Calculated properties

Compound	Space group	System	Functional	Remark	Magnetic moment [μB/atom]	experiment
Co₂CuTi₃	P4/mmm	-	r2SCAN+SOC	-	0.18	-
FeMnPt₂	C2/m	-	DFT-PBEsol	-	1.73	-
AuFePd₄	Pmmm	-	HISS	-	0.69	-
Au₂VZr₅	P4̄m2	-	rev-vdW-DF2	not the ground state	0.12	-
LiMg₂Ni	P4/mmm	using the Mg₂PdNi cell parameters	DFT-PBEsol	-	0.00	-
EuHO	R3̄m	-	DFT-r2SCAN	-	2.00	-
wolframite-type MoNiO₄	P2/c	(010) biaxial strain, ε = -2%	HSE12s	not the ground state	0.33	-
Mn3Ga2Al	Cmmm	-	PBEsol+SOC	-	1.25	-
F₂Fe₂OSe₂Sr₂	I4/mmm	at 8 GPa	rVV10	-	0.76	-
CoMn₂Sn	F4̄3m	+2.4% [111] uniaxial strain, lateral dimensions fixed	DFT-r2SCAN	-	2.25	unstrained CoMn2Sn (F-43m): saturation moment per atom = 0.745 μB (polycrystal, 5 K, SQUID)
Cu3Au-type InNi₃	-	-	r2SCAN+rVV10	-	0.24	-
NiPdPt₈	P4/m	(001) biaxial strain, ε = +0.8%	DFT-PBEsol	-	0.15	-